First-principles data

compound, space group, system, theory, remark, result, experiment
CCaFKO3, "P-6m2, No. 187", +2% biaxial strain in the (0001) plane, HSE06@PBE, -, calculated band gap 6.1 eV, -
HgS2Se2Zn3, "Cm, No. 8", -, MACE-MPA-0 (machine-learned potential), -, energy of formation -0.6 eV per atom, -
SrPbTi2O6, P4/mmm, -, MACE-MPA-0 (machine-learned potential), -, volume 12 Å³ per atom, -
wurtzite AlAs, -, on the lattice of GaAs, PET-MAD-S 1.6 (machine-learned potential), -, elastic constant C44 31.92 GPa; Poisson's ratio (Hill average) 0.262; longitudinal speed of sound in a polycrystal 5.782 km/s; transverse speed of sound in a polycrystal 3.285 km/s; elastic Debye temperature 383.2 K, "unstrained AlAs (F-43m): longitudinal speed of sound = 5.7 km/s (approximate, derived from GaAs/AlAs superlattice line frequencies with elastic model, along growth axis, Raman folded acoustic phonons); unstrained AlAs (cubic, F-43m): Debye temperature = 417 K (300 K); unstrained AlAs (zincblende, F-43m): Poisson's ratio = 0.26"
Ru-Rh-Co-Al compound RuRhCo2Al4, "Pmm2, No. 25", -, PBE, -, density of states within about 0.4 eV of the Fermi level 0.383 states/eV per atom, -
hcp Cu, "P63/mmc, No. 194", "+1.6% biaxial strain in the (0001) plane, other dimensions held", MEAM (force field), without LO-TO splitting, top optical phonon 207 cm⁻¹, -
Nb3Rh, Pm-3n, -1.6% biaxial strain in the (001) plane, PBEsol, -, density 9.743 g/cm³; mean distance to the nearest neighbour 2.601 Å; shortest distance from Nb to its first shell of neighbours 2.508 Å; longest distance from Nb to its first shell of neighbours 3.132 Å; strain normal to the (001) plane 0.978 %, -
BiTaS4 (bismuth tantalum sulfide), "P2/m, No. 10", -, LDA, -, calculated band gap 0.0 eV, -
FNiO3Se, "P21/c, No. 14", -, PBE+U, -, net moment 0.2 μB per atom, -
Sb, -, sheet, PBEsol, -, mean distance to the nearest neighbour 2.814 Å; height between the outermost atoms 2.784 Å; lattice constant a 4.343 Å; lattice constant b 4.694 Å; mean distance from the Sb site to its 3 nearest neighbours 2.878 Å, -
Ni2TlSe2 (nickel thallium selenide), "I4/mmm, No. 139", -, PBEsol, -, "density of states within about 0.2 eV of the Fermi level 0.924 states/eV per atom; Drude plasma energy (mean over directions) 4.066 eV; Drude plasma energy (in the basal plane) 4.473 eV; Drude plasma energy (along c) 3.098 eV; resistivity times mean free path, ρλ (mean over directions) 11.54 10⁻¹⁶ Ω m²; resistivity times mean free path, ρλ (in the basal plane) 9.692 10⁻¹⁶ Ω m²", "plasma energy = 4.51 eV (roughly, in the basal plane, with narrow and broad Drude terms together, at 300 K, by optical reflectance, on a single crystal), plasma energy = 4.51 eV (single crystal, in the basal plane, 300 K, reflectance)"
ordered W0.5Mo0.5Te2, "P-3m1, No. 164", -, LDA, -, calculated smallest direct gap 0.904 eV, -
Ba2TiTaO6 (barium titanium tantalum oxide), "P4/mmm, No. 123", -2.4% biaxial strain in the (100) plane, PBEsol, -, lattice constant c 7.899 Å; density 7.805 g/cm³; mean distance to the nearest neighbour 2.137 Å; shortest distance from O to its first shell of neighbours 1.970 Å; longest distance from O to its first shell of neighbours 2.049 Å; strain normal to the (100) plane 1.480 %, -
LiVF3 (lithium vanadium fluoride), "R-3, No. 148", -, PBEsol, -, lattice constant a 4.822 Å; lattice constant c 15.09 Å; density 3.767 g/cm³; mean distance to the nearest neighbour 1.930 Å; shortest distance from Li to its first shell of neighbours 1.899 Å; longest distance from Li to its first shell of neighbours 2.128 Å, -
ordered GaTe0.5Se0.5, -, atomically thin sheet, PBE, doubtful, ionization potential 5.6 eV, -
Al4SSeTe2, -, atomically thin sheet, LDA, doubtful, ionization potential 5.2 eV, -